DFT results

[GW (G0W0@PBE)] GaSb-I, +1.5% uniaxial deformation along [111]: theoretical minimum direct band gap = 0.920 eV [lab value: unstrained GaSb (zincblende, F-43m): band gap = 0.81 eV (4 K)]
[r2SCAN] CaIn2ZrO6 (space group R32), at the lattice parameters of PbIn2ZrO6: theoretical minimum direct band gap = 3.204 eV